With PBEsol, we obtain for TaW4 (C2/m) a volume of 16.0 Å³ per atom.
Calculations on In4NP3 (No. 38) with LDA yield a volume of 22.1 Å³ per atom.
Calculations on Al3P3N8 (No. 166) with PET-OMAD-S (machine-learned potential) yield an energy of formation of -0.82 eV per atom.
Calculations on HfN (No. 194) (initial structure: NiAs type) with PBE (remark: doubtful) yield a mean Fermi velocity of 5.617 10⁵ m/s.
With HSE06@PBE, we obtain for NbLaBa2O6 (No. 12) ((001)-plane biaxial strain: -3.6%, cell clamped out of plane) a calculated band gap of 5.01 eV.
With rSCAN, we obtain for NbTa2Si6 (No. 21) a density of states within about 0.2 eV of the Fermi level of 0.312 states/eV per atom.
With r2SCAN, we obtain for β-SiC (sheared by +2.4% between the [001] and [110] axes) (remark: doubtful) a mean electron mass of 0.29 electron masses. In the lab, unstrained SiC (zincblende, F-43m) shows an electron mass of 0.31 m_e.
With PBE+D3(BJ), we obtain for Hf2ZrSe4Te2 (C2/m) (+1.5% biaxial strain in the (100) plane) an energy relative to the unstrained cell of 2.482 meV/atom and a mean in-plane stress, positive in tension of 1.083 GPa.
With rev-vdW-DF2, we obtain for AlAgAu2Li4 (No. 166) a density of states within about 0.2 eV of the Fermi level of 0.317 states/eV per atom.
Calculations on FeY2NaO6 (No. 148) with mBJ yield a net moment of 0.30 μB per atom.
With HSE06, we obtain for LaPb2TaO6 (Pmm2) a calculated smallest direct gap of 3.042 eV.
With PBEsol, we obtain for SiGe (No. 187) ((10-10)-plane biaxial strain: -1.5%, cell clamped out of plane) an energy relative to the unstrained cell of 6.546 meV/atom and a mean in-plane stress, positive in tension of -3.338 GPa.
Calculations on Ti2Si3C5 (No. 156) (under uniaxial strain of +2.4% in the [1-100] direction, other dimensions fixed) with LDA (remark: doubtful) yield a hole mass (harmonic mean over directions) of 0.696 m_e.
With MACE-MPA-0 (machine-learned potential), we obtain for PdPbO2 (No. 74) a volume of 16.1 Å³ per atom. In the lab, it shows a volume of 15.05 Å³/atom (diffraction).
With MACE-MPA-0 (machine-learned potential), we obtain for GeHfO4 (No. 216) an energy of formation of -2.61 eV per atom.
With PET-OMat-S (machine-learned potential), we obtain for BAl3As4 (No. 215) a volume of 21.0 Å³ per atom.